Computed values

[r2SCAN meta-GGA] TiCuSi2 (space group #139): average volume per atom = 13.7 Å³/atom
[r2SCAN meta-GGA] Pt3CuZn6 (space group #11): average volume per atom = 13.8 Å³/atom
[r2SCAN+rVV10] C26H26S2 (space group #2): average volume per atom = 9.0 Å³/atom; vs measured: volume 9.44 Å³/atom (120 K, diffraction)
[r2SCAN+rVV10] Cs2LiTbCl6 (space group #225): average volume per atom = 28.1 Å³/atom
[r2SCAN+rVV10] Rb4U3SnS12 (space group #229): average volume per atom = 27.4 Å³/atom
[r2SCAN meta-GGA] AgPtRhO4 (space group Imma): average volume per atom = 12.5 Å³/atom
[r2SCAN meta-GGA] AgZn2In (space group #8): average volume per atom = 18.1 Å³/atom
[r2SCAN meta-GGA] CeDyS3 (space group #62): average volume per atom = 22.9 Å³/atom; vs measured: volume 22.15 Å³/atom (diffraction)
[r2SCAN+rVV10] TlZnPuS3 (space group #63): average volume per atom = 25.0 Å³/atom
[r2SCAN meta-GGA] Mg2Pt5CuB2 (space group #127): average volume per atom = 13.3 Å³/atom
[r2SCAN meta-GGA] CuPdO2 (space group Pmna): average volume per atom = 11.6 Å³/atom
[r2SCAN meta-GGA] Ce3PrPm2N6 (space group #12): average volume per atom = 16.6 Å³/atom